Computed values

| Formula | Symmetry | System | lab value | Theory | Remark | Calculated Eg [eV] |
|---|---|---|---|---|---|---|
| Cd4Se3Te | Cm | - | - | WC | - | 0.36 |
| GaAl2N3 | Cm | Cm order with 44% unlike pairs | GaAl2N3 (alloy, P63mc): band gap 4.87 eV (film, optical transmittance and reflectance) | revPBE+D3 | - | 3.23 |
| Cd4As2S | P3m1 | - | - | HSE | - | 0.00 |
| Hf2Si2SO7 | Cm | shear strain of +1.8% between the [100] and [010] directions | - | HSE06@PBE | - | 4.93 |
| SnGe2Si3N8 | Pm | - | - | GGA-PBEsol | - | 2.53 |
| CuAgCl2 | P-4m2 | under an applied pressure of 4 GPa | - | PBE0 | - | 2.74 |
| W4Te7S | Cm | - | - | HSE06@PBE | - | 1.04 |
| ScAlN2 | Cm | - | - | r²SCAN | - | 3.63 |
| GeSi5N8 | Pm | +2% uniaxial strain along [010] | - | LDA | - | 3.54 |
| Ge2ZrTiO6 | P4/mmm | - | - | r²SCAN | - | 1.35 |
| PbZrO2Se | P4/mmm | at 20 GPa | - | r²SCAN | doubtful: the cells may differ in a second way, such as a distortion that only some of them made, so their differences needn't come from the stated change | 1.15 |
| Sb4S3Te3 | C2/m | +2% biaxial (001) strain at constant perpendicular cell length | - | PBE+D3(BJ) | - | 0.00 |